First-principles data

When NiAs-type NiTe (P63/mmc) (-1.5% biaxial strain in the (0001) plane) is calculated with DFT (PBEsol), the average DOS within approximately ±0.2 eV of the Fermi level is 0.587 states/eV per atom, the Fermi-surface average of vF is 4.989 10⁵ m/s, the strain energy Es is 5.239 meV/atom and the average of the two in-plane principal stresses (tension taken as positive) is -3.143 GPa.
When RuMnO4 (Cmmm, orthorhombic) is calculated with PW91 (remark: doubtful), the calculated band gap Eg is 0.0 eV.
We ran PET-OMat-S (machine-learned potential) on CdMnTe2 (P3m1, trigonal) (at p = 1.5 GPa) and found that its volume per atom is 33 Å³/atom.
When Ga3AlB2N6 (Cm, monoclinic) is calculated with DFT (PBEsol), the CBM effective mass is 0.39 m_e.
We ran EAM (force field) on PdPt2Ni9 (P4/mmm, tetragonal) and found that its volume per atom is 12 Å³/atom.
When ZrNiSn (P-62m) is calculated with DFT (PBE), the ρ is 8.196 g cm⁻³, the average nearest-neighbor distance ⟨dNN⟩ is 2.655 Å, the lattice parameter along the a axis is 6.923 Å, the unit cell dimension c is 3.933 Å and the ⟨dNN⟩ (Sn site, 12-fold coordination) is 2.960 Å. In experiments on ZrNiSn (MgAgAs type, F-43m), the density is 7.81 g/cm³ (X-ray density, X-ray powder diffraction).
When Mo2S3Se (P3m1, trigonal) is calculated with rev-vdW-DF2, the calculated smallest direct gap is 1.242 eV.
When SiGe (P3m1, trigonal) (at p = 4 GPa) is calculated with GFN1-xTB (tight binding), the wavenumber of the lowest-lying optical phonon at the Brillouin zone centre (negative if imaginary) is 41.65 1/cm.
When Hg11Ga4P4Cl16 (C2/m) (-1% uniaxial strain along [001]) is calculated with DFT-LDA (remark: doubtful), the direction-averaged hole mass mh (harmonic mean) is 7.212 m_e.
When a sheet of TiS2 (on the lattice of SnS2) is calculated with WC+SOC, the calculated band gap Eg is 0.6 eV.
When WMo (R-3m, rhombohedral) is calculated with WC (remark: doubtful: it includes the strain energy of another functional's geometry), the E − E(CsCl-type) is 406.9 meV/atom.
We ran r2SCAN meta-GGA on KLaRu2O6 (Imm2, orthorhombic) and found that its volume per atom is 12 Å³/atom.
We ran rev-vdW-DF2 on 2H-WS2 (P63/mmc, hexagonal) and found that its wavenumber of the lowest-lying optical phonon at the Brillouin zone centre (negative if imaginary) is 26.41 1/cm.
When tetragonal TlInSe2 is calculated with DFT-LDA, the calculated smallest direct gap is 0.488 eV. Experiment gives it a smallest direct gap of 1.36 eV (TlSe type, single crystal, forbidden direct transition, extrapolated to zero pressure, optical absorption).
We ran PBE+D3(BJ) on LiS2O2Cl (Imm2, orthorhombic) and found that its CBM effective mass is 2.12 m_e.
We ran DFT (PBE) on Co2PdNiAs2 (P-62m, hexagonal) and found that its volume per atom is 13 Å³/atom.
We ran DFT (PBEsol) on BaCaTi2O6 (P4/mmm, tetragonal) (uniaxially strained by +1% along [110]) and found that its CBM effective mass is 0.56 m_e.
We ran r2SCAN meta-GGA on YSc2AlN4 (R3m, rhombohedral) and found that its CBM effective mass is 0.30 m_e.
We ran SevenNet-l3i5 (machine-learned potential) on HgZnSeTe (R3m) (-3% biaxial strain in the (10-10) plane) and found that its volume per atom is 29 Å³/atom.
When ZrNiGe2Si2 (C2) is calculated with DFT (PBEsol), the ⟨dNN⟩ (Zr site, 10-fold coordination) is 2.757 Å.
We ran DFT-LDA on TiAl2 (Cmmm, orthorhombic) (under uniaxial strain of +2% in the [010] direction, other dimensions fixed) and found that its calculated band gap Eg is 0.0 eV.
When LiBiO3 (R3, rhombohedral) is calculated with DFT (PBEsol) (remark: doubtful), the average DOS within approximately ±0.4 eV of the Fermi level is 0.240 states/eV per atom.
We ran DFT (PBEsol) on CsCl-type InRh and found that its volume per atom is 16 Å³/atom. Experiment gives it a volume of 16.32 Å³/atom (diffraction).
When Co4GeSi3 (R3, rhombohedral) (under uniaxial strain of +2% in the [1-100] direction, other dimensions fixed) is calculated with DFT (PBEsol), the calculated band gap Eg is 0.0 eV.